Experimentally, unstrained SiC (24-layer polytype, R3m) has a volume of 10.37 Å³/atom (diffraction). Calculations on 24R-carborundum (ε_biax = +2.4% in the (0001) plane) with PBE yield an atomic volume of 11 Å³ per atom.

Calculations on SnGeS4 (#164) with rVV10 yield a lowest optical phonon frequency at Γ (imaginary shown as negative) of 30.42 cm^-1.

With PBE, we obtain for TiW2MoS8 (Pmm2) a density of states within about 0.4 eV of the Fermi energy of 0.272 states/eV per atom.

With PBEsol, we obtain for Sc6MgCdC2 (Fm-3m) an atomic volume of 19 Å³ per atom.

With PBEsol, we obtain for RuRh2Ni3Al6 (#25) a lattice constant a of 2.974 Å, a b of 5.771 Å, a lattice constant c of 8.750 Å, a theoretical density of 7.131 g cm⁻³ and a mean nearest-neighbor separation of 2.516 Å.

With MACE-MPA-0 (machine-learned potential), we obtain for BaSrHfPbO6 (#131) an E_form of -2.7 eV per atom.

Calculations on Na6Sn2S7 (C2/c) (-2.25% biaxial strain in the (100) plane, other dimensions held) with PBE yield a mean nearest-neighbor separation of 2.565 Å, a minimum first-shell distance around Sn of 2.378 Å and a longest center-to-vertex distance in the Sn coordination polyhedron of 2.462 Å.

Calculations on Ga2Al3Sb5 (#119) (under 6 GPa) with PBE yield an atomic volume of 27 Å³ per atom.

With GLLB-SC, we obtain for Hf2ZrS6 (#12) (ε_biax = +1% in the (001) plane) a harmonic mean of the directional hole effective masses of 0.734 m_0.

Calculations on BaCaLuAsO6 (P42/mmc) (-1% biaxial strain in the (001) plane) with PBE yield an ε⊥ (normal to the (001) plane) of 0.600 %.

With PBE, we obtain for Ge3Sn (#115) (ε_biax = +2% in the (100) plane) a lattice constant c of 6.123 Å, a theoretical density of 5.047 g cm⁻³, a mean nearest-neighbor separation of 2.586 Å, a minimum first-shell distance around Ge of 2.547 Å, a longest center-to-vertex distance in the Ge coordination polyhedron of 2.691 Å and an ε⊥ (normal to the (100) plane) of -0.970 %.

With EAM (force field), we obtain for Fe2Co3Pt3 (#115) (uniaxial [001] strain of -2.4%) an atomic volume of 12 Å³ per atom.

With PBEsol, we obtain for WSe3 (Pm-3m) a density of states within about 0.2 eV of the Fermi energy of 0.684 states/eV per atom, an average electron speed at the Fermi level of 5.986 10⁵ m/s, a Hill-averaged shear modulus GH of 31.59 GPa, an isotropic Young's modulus in the Voigt–Reuss–Hill (VRH) scheme of 84.21 GPa, an elastic stiffness c11 of 188.7 GPa and an elastic stiffness c12 of 31.54 GPa.

With PET-OMat-S (machine-learned potential), we obtain for YReIr2Si2 (#65) a bulk modulus of 202 GPa.

Experimentally, unstrained H2O (ice, P63/mmc) has an optical gap of 7.4 eV (ultraviolet absorption edge). Calculations on ice VIII (H2O) (I41/amd) (-1% biaxial strain in the (001) plane) with HSE06@PBE yield a computed bandgap energy of 7.3 eV.

With MACE-MPA-0 (machine-learned potential), we obtain for KCa4AsO3 (#187) (ε_biax = -1% in the (10-10) plane) an E(ε) − E(0) of 0.800 meV/atom and an avg. in-plane stress (+ = tension) of -0.544 GPa.